Calculated properties

formula & space group & experimental value & method & volume per atom [A^3/atom] \\
\hline
Cu2Zn3(SO4)2(OH)6·4H2O & P-1 & - & r²SCAN & 9.2 \\
Ba2PuTiO6 & Fm-3m & - & r2SCAN+U & 14.8 \\
C13H10Br2N2 & C2/c, #15 & - & r2SCAN+rVV10 & 11.0 \\
Sc4SiAsTe2 & P2/m & - & r²SCAN & 23.0 \\
Ta5Ga2Sn & I4/mcm, #140 & - & r²SCAN & 17.4 \\
CoSiC4O4F3 & Cmce, #64 & volume = 16.79 Å³/atom (diffraction) & r2SCAN+U+rVV10 & 14.8 \\
Ag5SeF2 & Cm, #8 & - & r²SCAN & 16.9 \\
InZrTe & P4/nmm, #129 & - & r²SCAN & 24.3 \\
Na2CeInTe4 & P2/m, #10 & - & r2SCAN+rVV10 & 31.7 \\
Y5CuAu4 & P4/mmm, #123 & - & r²SCAN & 22.6 \\
Ac5NpN6 & C2/m, #12 & - & r²SCAN & 19.7 \\
Ca3RhIn2 & C2/c, #15 & - & r²SCAN & 27.0 \\
NaAs4O6At & P6/mmm, #191 & - & r2SCAN+rVV10 & 18.0 \\
Cs2LiYF6 & Fm-3m & - & r²SCAN & 17.0 \\
La4Y3 & I4/mmm, #139 & - & r²SCAN & 36.3 \\
LiNpTiS4 & Imma, #74 & - & r²SCAN & 22.1 \\
La2P4O13 & C2/c, #15 & - & r²SCAN & 14.5 \\
NiAu2Ga2 & P21/m & - & r²SCAN & 16.0 \\
PtIrO4 & I41md, #109 & - & r²SCAN & 10.8 \\
K3SiTe3 & C2/m, #12 & volume = 37.13 Å³/atom (diffraction) & r2SCAN+rVV10 & 36.6 \\
KLi(NH2)2 & Pnma, #62 & - & r2SCAN+rVV10 & 9.4 \\
EuFeOSe & P4/nmm & - & r²SCAN & 17.8 \\
Ho3Cu4Sn4 & Immm & - & r²SCAN & 20.2 \\
PdSnS3 & C2/m, #12 & - & r2SCAN+rVV10 & 23.3 \\